crystal & space group & system & theory & remark & result & expt. \\
\hline
ZrGe2SiO8 & Pmmm & - & SevenNet-l3i5 (machine-learned potential) & - & bulk modulus 212 GPa & - \\
CuNiGe$_{2}$O$_{6}$ & C2/c, monoclinic & - & PBE+U & - & volume 12 Å³ per atom & - \\
AuBiH$_{4}$ & Cmmm, orthorhombic & external pressure of 4.5 GPa & PBE+D3(BJ) & - & volume 12 Å³ per atom & - \\
CaAgCoAs$_{2}$ & I-4m2, tetragonal & biaxially strained by -1.5% in the (110) plane & PBEsol & not the ground state & strain normal to the (110) plane 2.158 % & - \\
FeCoNi & I4mm, tetragonal & external pressure of 4 GPa & PBEsol & - & density of states at the Fermi level 1.245 states/eV per atom; mean Fermi velocity 2.473 10⁵ m/s; spin polarisation near the Fermi level -70.07 %; largest spin moment on one atom 2.575 μB & - \\
YGaSc2Al2N6 & C2 & - & PBE & - & mean electron mass 0.42 electron masses & - \\
rhombohedral KNbO$_{3}$ & R3m, rhombohedral & - & PBE & - & shear modulus (Hill average) 30.53 GPa; Young's modulus (Hill average) 83.05 GPa; elastic constant C11 195.0 GPa; elastic constant C12 69.50 GPa; elastic constant C13 43.15 GPa & - \\
Sc$_{2}$ZnSiO$_{6}$ & P-6m2, hexagonal & - & MACE-MPA-0 (machine-learned potential) & without LO-TO splitting & top optical phonon 1008 cm⁻¹ & - \\
Hf2Zr2SnO10 & R-3m & - & MACE-MPA-0 (machine-learned potential) & - & bulk modulus 242 GPa & - \\
Ge2Sb2O5 & P-3m1 & - & PBEsol & - & density of states at the Fermi level 0.105 states/eV per atom & - \\
Mo2RhNiAl4 & R-3m & at 12 GPa & SevenNet-0 (machine-learned potential) & - & volume 13 Å³ per atom & - \\
CuBiCl$_{4}$ & C2/m, monoclinic & - & PBEsol0 & - & calculated smallest direct gap 2.220 eV & - \\
Pb$_{2}$ZrHfO$_{6}$ & Cm, monoclinic & constrained to the Pb$_{2}$ZrTiO$_{6}$ lattice & PBE & - & mean electron mass 0.34 electron masses & - \\
SnZrHfO6 & P3m1 & external pressure of 5 GPa & PBE & - & volume 11 Å³ per atom & - \\
Ba$_{2}$LaIrO$_{6}$ & Fm-3m, cubic & - & PBEsol & - & density of states within about 0.2 eV of the Fermi level 0.403 states/eV per atom; spin polarisation near the Fermi level -69.35 %; largest spin moment on one atom 1.122 μB & - \\
ordered Sn$_{0.4}$Ge$_{0.2}$Si$_{0.4}$ & Imm2, orthorhombic & uniaxial strain ∥ [100]: +1.2% & r2SCAN & - & longest distance from Sn to its first shell of neighbours 2.765 Å; mean transverse strain -0.244 % & - \\
HP-LaPtSn & - & - & PBE & - & volume 24 Å³ per atom & LaPtSn (Pnma): volume 23.63 Å³/atom (diffraction) \\
Ag$_{3}$Cu$_{3}$Sn$_{2}$ & Amm2, orthorhombic & biaxially strained by -2% in the (010) plane & PET-OMat-S (machine-learned potential) & - & energy relative to the unstrained cell 3.768 meV/atom; mean in-plane stress, positive in tension -1.605 GPa & - \\
macedonite (PbTiO$_{3}$) & - & uniaxial strain ∥ [110]: -1.6% & PBEsol & doubtful & mean electron mass 0.86 electron masses & - \\
LaPbAlNbO$_{6}$ & F-43m, cubic & - & LDA & - & energy of formation -2.9 eV per atom & - \\
Al$_{2}$O$_{3}$ & R3m, rhombohedral & uniaxial strain ∥ [0001]: -1.2% & HSE06@PBE & - & calculated band gap 6.0 eV & unstrained Al2O3 (α, R-3c): band gap 8.8 eV (direct) \\
BaIr$_{2}$P$_{2}$ & I4/mmm, tetragonal & - & PET-MAD-S 1.6 (machine-learned potential) & - & volume 20 Å³ per atom & volume 19.58 Å³/atom (diffraction) \\
GaTeCl & - & ultrathin sheet & HSE06 & - & calculated band gap 3.3 eV & - \\
Pd$_{3}$Fe$_{2}$Ge$_{4}$O$_{14}$ & P321, trigonal & - & PBE+U & - & energy of formation -1.4 eV per atom & - \\